Computed values

| Crystal | Symmetry | System | Theory | Remark | Highest Γ-point phonon frequency [cm⁻¹] | observed |
|---|---|---|---|---|---|---|
| cubic Laves phase Rh2Ca | - | at 10 GPa | PET-OMat-S (machine-learned potential) | without LO-TO splitting | 297 | - |
| InTlS2-III | P63/mmc | (11-20) in-plane biaxial strain of +1% | MACE-MPA-0 (machine-learned potential) | without LO-TO splitting | 280 | - |
| SiP2O7 | P63/m | (0001) in-plane biaxial strain of +1.5% | SevenNet-0 (machine-learned potential) | without LO-TO splitting | 1203 | unstrained SiP2O7 (cubic, Pa-3): highest zone-centre phonon 1234 cm⁻¹ (polycrystal, Ag mode, Raman spectroscopy) |
| GeS2 | - | isolated sheet | SevenNet-l3i5 (machine-learned potential) | without LO-TO splitting | 411 | - |
| ordered GeS0.5Te0.5 | Pm | (001) in-plane biaxial strain of -1.6% | PET-OMat-S (machine-learned potential) | without LO-TO splitting | 246 | - |
| HfNiLi2S4 | P2/m | - | DFT (PBEsol) | without LO-TO splitting | 419 | - |
| AgRu | P4/mmm | - | SevenNet-0 (machine-learned potential) | without LO-TO splitting | 217 | - |
| skutterudite NiSb3 | - | in the RhSb3 lattice | DFT (PBE) | without LO-TO splitting | 194 | - |
| LiKCs2Cl4 | P4mm | - | PET-OMat-S (machine-learned potential) | without LO-TO splitting | 329 | - |
| ordered Cd0.25Hg0.75Se | P-43m | under biaxial strain of -1.5% in the (001) plane, other dimensions fixed | DFT (PBEsol) | without LO-TO splitting | 189 | - |
| fluorite-type CoSi2 | - | at 10 GPa | r2SCAN meta-GGA | without LO-TO splitting | 382 | - |
| SnNiCuAg | F-43m | - | PET-OMat-S (machine-learned potential) | without LO-TO splitting | 171 | - |
| AlSb | - | in the GaSb lattice | RPBE | without LO-TO splitting | 302 | unstrained AlSb (F-43m): highest zone-centre phonon 319 cm⁻¹ (infrared reststrahlen reflectivity) |
| LuRbSe2 | R-3m | under +2.25% shear between [11-20] and [1-100] | revPBE+D3 | without LO-TO splitting | 175 | - |
| Sb2Te3 | R-3m | (0001) in-plane biaxial strain of +3% | DFT-LDA | without LO-TO splitting | 156 | unstrained Sb2Te3 (rhombohedral, R-3m): highest zone-centre phonon 165 cm⁻¹ (Raman spectroscopy) |
| WTi | Cmmm | (001) in-plane biaxial strain of -3% | EAM (force field) | without LO-TO splitting | 288 | - |